Formula, Space group, System, measured, Theory, Remark, Result
(110)-oriented Al4Ru5Mn surface, P4/mmm, 8.4 Å film, -, DFT (PBEsol), -, mean nearest-neighbour distance 2.531 Å; slab thickness between the outermost nuclei 6.411 Å; shortest interatomic distance 2.463 Å
SnCd3Te4, I-42m, "V_Cd (q = 0) defect (site 2 of 2), 32-atom cell", -, vdW-DF2, -, computed largest gap near E_F 0.703 eV; computed HOMO-LUMO gap 0.000 eV
CoMnGe, P31m, "V_Ge (q = 0) defect (next to 6 Co and 3 Mn), 27-atom cell", -, PBEsol+DMFT, -, largest long-lived d-shell local moment in the paramagnetic state 3.117 Bohr magnetons; largest instantaneous d-electron local moment 3.361 Bohr magnetons
Cu4Ag3, I4/mmm, "Ni_Ag defect (12-fold site), 1 in 15", -, MACE-MPA-0 (machine-learned potential), -, substitution energy E_sub 0.7 eV
(100)-oriented Pb7Se6Te surface, C2/m, 13.6 Å film, -, DFT (PBEsol), -, electron affinity 3.7 eV
In2Ga3AlN6, R3, "P substituting for N (site 4 of 4), 1 in 12", -, DFT (PBEsol), -, substitution energy E_sub 1.4 eV
Ir4Ta3ZrSi4, Pm, "Mo_Ta defect (next to 6 Ir, 5 Si and 4 Ta), 1 in 6", -, mBEEF, doubtful: it includes the strain energy of another functional's geometry, substitution energy E_sub 0.7 eV
Ti2AlC MAX phase, P63/mmc, "Cr substituting for Al, 1 in 8", -, HSE06 hybrid DFT, -, D(E) averaged from about 0.4 eV below to about 0.4 eV above E_F 0.349 states/eV per atom; spin polarization near the Fermi level 4.20 %; total spin moment per cell 3.705 Bohr magnetons; largest on-site spin moment 3.984 Bohr magnetons
PtRh2Mn3, P-3m1, -, -, r2SCAN meta-GGA, -, net magnetization 2.2 Bohr magnetons per atom
GdFe2B2, I4/mmm, "(101) surface, 10.0 Å film", -, PBEsol+DMFT, 4f levels left out, computed band gap E_g 0.0 eV
(010)-oriented ordered Cd0.75Hg0.25Se surface, Pmc21, 14.9 Å film, -, DFT (PBEsol), -, computed band gap E_g 0.7 eV
(110)-oriented AlCaSi surface, I41md, 13.4 Å film, "bulk AlCaSi (P-6m2): band gap 0 eV (a metal, no gap)", HSE06 hybrid DFT, -, computed band gap E_g 0.0 eV
AlCu2Ti, P4mm, "Sc_Ti defect (site 2 of 3), 1 in 12", -, r2SCAN meta-GGA, -, cell length a 3.072 Å; c lattice constant 17.47 Å; average distance from the impurity site to the 14 nearest atoms 2.912 Å; change in cell volume per atom 0.883 %
CsY2F7, Cmmm, "neutral F vacancy (site 2 of 3), 40-atom cell", -, DFT (PBEsol), -, total spin moment per cell 1 Bohr magnetons; largest on-site spin moment 0.053 Bohr magnetons
VCrCsCl6, P312, -, -, r2SCAN meta-GGA, -, largest on-site spin moment 2.967 Bohr magnetons
EuAuZn2Ge, Fmm2, -, -, r2SCAN meta-GGA, -, polycrystalline P-wave velocity 3.716 km/s; polycrystalline transverse sound velocity 1.978 km/s; θ_D from elastic constants 243.1 K
Ga2In6TeSe7, -, "V_In (q = 0) defect (site 3 of 6) in a sheet, 32-atom cell, from the pure elements", -, r2SCAN+D3(BJ), -, formation enthalpy 2.4 eV
D019 Co3W, P63/mmc, -, -, HSE12s, -, D(E) averaged from about 0.4 eV below to about 0.4 eV above E_F 0.400 states/eV per atom; spin polarization near the Fermi level -7.00 %; largest on-site spin moment 2.423 Bohr magnetons
antiferroelectric ZrPbO3, -, "Ti_Zr defect, 1 in 8", -, DFT (PBEsol), -, substitution energy E_sub 1.0 eV
Ag6Pt7, R-3m, -, -, EAM (force field), -, softest optical mode frequency at q = 0 (negative if unstable) 36.14 cm⁻¹
Sn2CuPt9, P4/mmm, "Au_Pt defect (site 4 of 4), 1 in 18", -, DFT-LDA, doubtful: it includes the strain energy of another functional's geometry, substitution energy E_sub 0.3 eV
(010)-oriented YbNi surface, Pnma, 7.8 Å film, -, r2SCAN meta-GGA, -, vacuum work function 3.1 eV
Tl2YNaCl6, R-3, "V_Y (q = 0) defect, 40-atom cell", -, r2SCAN meta-GGA, -, total spin moment per cell 1 Bohr magnetons; largest on-site spin moment 0.274 Bohr magnetons
(100)-oriented BiAlSr2O6 surface, I4/m, 8.3 Å film, -, r2SCAN+rVV10, -, VBM depth below vacuum 5.9 eV
Zn3Fe3Sc6B2C, C2/m, -, -, r2SCAN meta-GGA, -, average nearest-neighbor distance around C (CN = 2) 1.815 Å; average nearest-neighbor distance around B (CN = 2) 1.877 Å
GaAl4As4Sb, I-4m2, "(100) surface, 4.1 Å film", -, PET-MAD-S 1.6+D3(BJ) (machine-learned potential), -, E_surf 0.7 J m-2
Al2Ti, Pmmn, -, -, PBEsol+DMFT, -, largest long-lived d-shell local moment in the paramagnetic state 0.199 Bohr magnetons; largest instantaneous d-electron local moment 1.663 Bohr magnetons; QP mass enhancement 1.145
SrAs2Se2S2, P1, -, -, TM, -, ΔH_f -0.7 eV per atom
Li2CdSb, Fm-3m, "(110) surface, 4.7 Å film", -, DFT-LDA, -, E_surf 0.7 J m-2
AlN, -, "Ge_N defect, 1 in 24", -, AK13, -, total spin moment per cell 0.996 Bohr magnetons; largest on-site spin moment 0.341 Bohr magnetons
Ir7Mn4Ge6, Im-3m, -, "ordered moment 4.11 μB (for Mn, 10 K, neutron powder diffraction)", r2SCAN+rVV10, not the ground state, D(E) averaged from about 0.4 eV below to about 0.4 eV above E_F 0.418 states/eV per atom; spin polarization near the Fermi level 24.47 %; largest on-site spin moment 4.259 Bohr magnetons
ordered Mg0.5Hg0.5S, Pmc21, -, -, DFT (PBEsol), -, ΔH_f -0.8 eV per atom